Computed values

Compound & Space group & Theory & Remark & B/G & P-wave velocity V$_{P}$ [km/s] & Shear-wave speed c$_{s}$ [km/s] & Average acoustic velocity [km/s] & Debye temperature θ$_{D}$ [K] & Minimal lattice thermal conductivity (k$_{min}$) [W/(m·K)] & experiment \\
\hline
rhombohedral Fe$_{4}$CoGa$_{2}$ & R$\bar{3}$m, No. 166 & r2SCAN & metallic, and in good metals electrons carry most of the heat & 2.27 & 5.32 & 2.80 & 3.14 & 406 & 1.2 & - \\
trigonal Ba$_{2}$Zn$_{2}$O$_{2}$TeSe & P3m1, No. 156 & r2SCAN & - & 2.10 & 3.91 & 2.11 & 2.36 & 242 & 0.54 & - \\
La4Ag2S & C2/m & r2SCAN & metallic, and in good metals electrons carry most of the heat & 2.81 & 3.41 & 1.68 & 1.88 & 180 & 0.39 & - \\
orthorhombic CaIrInSn & Amm2, No. 38 & r2SCAN & metallic, and in good metals electrons carry most of the heat & 2.06 & 3.93 & 2.13 & 2.38 & 252 & 0.58 & - \\
NdRu2Si2 & I4/mmm, tetragonal & r2SCAN & metallic, and in good metals electrons carry most of the heat & 1.63 & 5.78 & 3.36 & 3.73 & 429 & 1.0 & - \\
monoclinic Y$_{3}$Zn$_{4}$Ga$_{2}$ & C2/m, No. 12 & r2SCAN & metallic, and in good metals electrons carry most of the heat & 1.43 & 4.96 & 2.98 & 3.30 & 362 & 0.82 & - \\
Ba2SmCu3O6 & P4/mmm & r2SCAN & - & 2.24 & 5.03 & 2.66 & 2.97 & 360 & 0.95 & - \\
Sr2Pt2In3Sn & Cm & r2SCAN & metallic, and in good metals electrons carry most of the heat & 1.88 & 3.44 & 1.92 & 2.14 & 219 & 0.48 & - \\
triclinic Ag$_{3}$Zn$_{2}$Ga$_{3}$ & P$\bar{1}$, No. 2 & r2SCAN & metallic, and in good metals electrons carry most of the heat & 4.38 & 3.31 & 1.39 & 1.57 & 183 & 0.52 & - \\
Ca2Ga6Al & P-3m1 & r2SCAN & metallic, and in good metals electrons carry most of the heat & 1.86 & 4.61 & 2.58 & 2.87 & 318 & 0.75 & - \\
parkerite-type Pd$_{3}$Bi$_{2}$Se$_{2}$ & - & r2SCAN & metallic, and in good metals electrons carry most of the heat & 4.37 & 2.85 & 1.19 & 1.35 & 143 & 0.37 & Debye temperature = 150 K (polycrystal, calorimetric, relaxation calorimetry) \\
orthorhombic BaAg$_{2}$InGa & Imm2, No. 44 & r2SCAN & metallic, and in good metals electrons carry most of the heat & 2.73 & 3.31 & 1.64 & 1.84 & 187 & 0.43 & - \\